Computed values

According to HSE06, KTlIn2TeSe3 (C2) has a computed Eg of 2.45 eV.

According to r2SCAN, Lu3NiC4 (Immm) has a computed Eg of 0.00 eV.

At the HSE06 level, Rh2MoO6 (P42/mnm) shows a computed Eg of 0.69 eV.

At the r2SCAN+rVV10 level, K4Hf2(O2)F10 (C2/m) shows a computed Eg of 4.49 eV.

At the DD-r2SCANH with spin-orbit coupling level, W(TeO3)3 (P63) shows a computed Eg of 3.73 eV.

At the HSE06 level, BaNd2MnSeS4 (Pnma) (remark: 4f levels left out) shows a computed Eg of 2.01 eV.

At the DD-r2SCANH with spin-orbit coupling level, MgBe25Te26 (P3) shows a computed Eg of 3.00 eV.

At the r2SCAN+rVV10 level, Sr2PtCuSb2 (P-6m2) shows a computed Eg of 0.00 eV.

According to HSE06, SnGeSi4 (P2/m) has a computed Eg of 0.55 eV.

According to r2SCAN+rVV10, Ga5Se8 (F-43m) has a computed Eg of 0.00 eV.

At the HSE06 level, strontium monoaluminate (C2) shows a computed Eg of 5.90 eV. When SrAl2O4 (P21) is measured, the band gap is 6.5 eV.

According to HSE06, Cs3BaBiZrTe3 (P21/c) has a computed Eg of 2.08 eV.

According to HSE06+D3, NaTaSiO5 (C2/c) has a computed Eg of 5.57 eV.

At the r2SCAN level, Rh6VO4(PO4)5 (Imm2) shows a computed Eg of 1.36 eV.

At the rev-vdW-DF2 level, NaLiSnS2 (Cmc21) shows a computed Eg of 0.00 eV.

At the HSE06 level, TeSe2 (P-3) shows a computed Eg of 0.75 eV.

According to HSE06, Hg5S4O14 (C2) has a computed Eg of 2.46 eV.

At the HSE06 level, HgBeTe2 (I-42d) shows a computed Eg of 1.83 eV.

At the HSE06 level, La2BiTh2O3NTe (Pmm2) (remark: without spin-orbit coupling) shows a computed Eg of 0.64 eV.

At the HSE06 level, Li2CdPO3N (Pmn21) shows a computed Eg of 3.61 eV.

At the HSE06 level, ZnInAlO4 (P2/m) shows a computed Eg of 3.47 eV.

According to an optimally tuned hybrid with spin-orbit coupling, Cd4SeS3 (I-42m) has a computed Eg of 2.35 eV.

At the r2SCAN level, Nb2H3 (Fdd2) shows a computed Eg of 0.00 eV.

According to HSE06, nitrosyl fluoroborate (P212121) has a computed Eg of 5.18 eV.

At the G0W0 with spin-orbit coupling level, PbSn3O8 (P2) shows a computed Eg of 2.49 eV.

At the HSE06 level, Ga2Se5 (I4/m) shows a computed Eg of 2.37 eV.

At the HSE06 level, BaSnS3 (Pnma) shows a computed Eg of 1.71 eV.

At the DD-r2SCANH with spin-orbit coupling level, LuB3O6 (Cc) shows a computed Eg of 9.12 eV.

At the DD-RSH-CAM with spin-orbit coupling level, GeSiAs2 (P2/m) shows a computed Eg of 2.36 eV.

At the DD-RSH-CAM with spin-orbit coupling level, BeSnO3 (Cmcm) shows a computed Eg of 5.65 eV.

At the HSE06 level, CdZn7Se8 (F-43m) shows a computed Eg of 2.22 eV.

At the HSE06 level, RbTlAl2O4 (R3) shows a computed Eg of 5.16 eV.